DFT-r2SCAN gives Ag5Au4 (space group I4/mmm) a volume per atom of 17.4 Å3/atom.
DFT-r2SCAN gives Sc4PS2 (space group Cmcm) a volume per atom of 18.7 Å3/atom.
r2SCAN+U+rVV10 predicts that K3V3O8 (space group P-3m1) has a volume per atom of 14.2 Å3/atom.
DFT-HSE06 predicts that CdZn4Te4Se (space group Imm2) has a volume per atom of 29.0 Å3/atom.
DFT-r2SCAN predicts that CaMg2Bi2 (space group P-3m1) has a volume per atom of 30.1 Å3/atom. Experimentally, CaMg2Bi2 (P-3m1) has a volume of 29.57 Å³/atom (173 K, diffraction).
r2SCAN+rVV10 predicts that Hg4ZnSe5 (space group R3m) has a volume per atom of 27.6 Å3/atom.
r2SCAN+rVV10 gives Te2Br2Cl2 (space group P1) a volume per atom of 31.3 Å3/atom.
DFT-r2SCAN predicts that Be15NiO16 (space group P1) has a volume per atom of 7.1 Å3/atom.
DFT-HSE06 predicts that chalcopyrite copper gallium diselenide (space group I-42d) has a volume per atom of 22.2 Å3/atom. Experimentally, it has a volume of 21.76 Å³/atom (293 K, diffraction).
r2SCAN+rVV10 predicts that Sc2SnTe4 (space group C2/m) has a volume per atom of 31.9 Å3/atom.
DFT-r2SCAN predicts that Na4CuTeO6 (space group P2/c) has a volume per atom of 11.7 Å3/atom.
DFT-r2SCAN gives LiBaB3S6 (space group Cc) a volume per atom of 22.5 Å3/atom. Experiment gives LiBaB3S6 (Cc) a volume of 22.00 Å³/atom (diffraction).
DFT-r2SCAN predicts that Zr2Co12Si7 (space group P-6) has a volume per atom of 11.9 Å3/atom.
DFT-r2SCAN predicts that CaCu4Al2 (space group I4/mmm) has a volume per atom of 14.8 Å3/atom.
DFT-r2SCAN predicts that ScCu17Ag (space group R3m) has a volume per atom of 12.8 Å3/atom.
r2SCAN+rVV10 gives Cu2InO4 (space group I41/a) a volume per atom of 10.2 Å3/atom.